Simulation summary

Cd₃SiO₄F₂ (P2₁/m)
functional: hybrid DFT (HSE06)
formation energy: -1.93 eV/atom

scandium(III) oxide (Pbcn)
functional: DFT (r2SCAN)
formation energy: -3.79 eV/atom
experiment: Sc2O3 (cubic, Ia-3): formation enthalpy = -1909 kJ/mol

Rb₂InIrTe₂S₂ (R3̄m)
functional: r2SCAN+rVV10
formation energy: -0.85 eV/atom

ZrIrZn (Cmcm)
functional: DFT (LDA)
formation energy: -0.61 eV/atom

MnFeOs2 (Cmcm)
functional: DFT (r2SCAN)
formation energy: -0.01 eV/atom

ScInS₃ (P3m1)
functional: r2SCAN+rVV10
formation energy: -1.44 eV/atom

LiMg4RhF12 (I41md)
functional: DFT (r2SCAN)
formation energy: -3.31 eV/atom

Lu3Ga5O12 (Ia-3d)
functional: DFT (r2SCAN)
formation energy: -2.79 eV/atom

Co₂NiSn₃ (Cmmm)
functional: DFT (r2SCAN)
formation energy: -0.03 eV/atom

bismuth indate (Pnma)
functional: r2SCAN+rVV10
formation energy: -1.60 eV/atom

Rb₂WSiN₄ (F4̄3m)
functional: DFT (r2SCAN)
formation energy: -0.89 eV/atom

Ta₅Se₂ (P4/mnc)
functional: r2SCAN+rVV10
formation energy: -0.45 eV/atom

Ti5Ga2 (P21/m)
functional: DFT-PBEsol
formation energy: -0.36 eV/atom

half-Heusler LiMgSb (F4̄3m)
functional: DFT (r2SCAN)
formation energy: -0.70 eV/atom

RhPO4 (Pnma)
functional: DFT (r2SCAN)
formation energy: -1.68 eV/atom

lithium titanium pyrophosphate (P2₁)
functional: r2SCAN+U
formation energy: -2.75 eV/atom

ThNb₂C₃ (Immm)
functional: DFT-PBEsol
formation energy: -0.52 eV/atom

α-MoO3 (Pnma)
functional: r2SCAN+rVV10
formation energy: -2.05 eV/atom
experiment: formation enthalpy = -745.3 kJ/mol (298 K, Kubaschewski thermochemical tables)

BaSr₂La₂YTe₆ (R3̄m)
functional: r2SCAN+rVV10
formation energy: -1.86 eV/atom

Sb₅Se₅S₂ (C2/m)
functional: r2SCAN+rVV10
formation energy: -0.20 eV/atom

LaScSi₂B₂O₁₀ (Pc)
functional: DFT (r2SCAN)
formation energy: -3.16 eV/atom

Ho₃Sc₂Ga₃O₁₂ garnet
functional: DFT (r2SCAN)
formation energy: -3.28 eV/atom

Al₂CS (C222)
functional: DFT (r2SCAN)
formation energy: -0.70 eV/atom

GeSi₁₁As (Cm), no spin
functional: hybrid DFT (HSE06)
formation energy: 0.01 eV/atom